Simulation summary

compound & space group & case & functional & result & experiment \\
\hline
B2AsSb & R3m & +4.5% biaxial strain in the (11-20) plane, other dimensions held & DFT (PBEsol) & mean distance to the nearest neighbour 2.175 Å; shortest distance from B to its first shell of neighbours 2.132 Å; longest distance from B to its first shell of neighbours 2.377 Å & - \\
chalcopyrite silver gallium disulfide & - & - & DFT (PBEsol) & mean distance to the nearest neighbour 2.340 Å; lattice constant a 5.650 Å & a = 5.74, c = 10.26 Å (powder XRD) \\
RuSbTa & No. 216 & constrained to the ZrRuSb lattice & DFT (PBEsol) & mean distance to the nearest neighbour 2.715 Å; mean distance from the Ta site to its 4 nearest neighbours 2.715 Å & - \\
Mo2GeSi & Fm-3m & on the lattice of Ru2GeSi & DFT (PBEsol) & mean distance to the nearest neighbour 2.559 Å; mean distance from the Mo site to its 8 nearest neighbours 2.559 Å & - \\
Ta3VC4 & Cmmm & on the lattice of Ta3NbC4 & DFT (PBEsol) & mean distance to the nearest neighbour 2.208 Å; mean distance from the V site to its 6 nearest neighbours 2.198 Å & - \\
SrB2SnO6 & R-3 & on the lattice of CaB2SnO6 & DFT (PBEsol) & mean distance to the nearest neighbour 1.541 Å; mean distance from the Sr site to its 6 nearest neighbours 2.424 Å & - \\
Al$_2$Li$_3$ & No. 166 & constrained to the Li$_3$In$_2$ lattice & DFT (PBEsol) & mean distance to the nearest neighbour 2.832 Å; mean distance from the Al site to its 14 nearest neighbours 3.065 Å & - \\
gallium monophosphide & - & -3% biaxial strain parallel to (111), zero out-of-plane strain & DFT (PBEsol) & mean distance to the nearest neighbour 2.303 Å; shortest distance from Ga to its first shell of neighbours 2.303 Å; longest distance from Ga to its first shell of neighbours 2.324 Å & - \\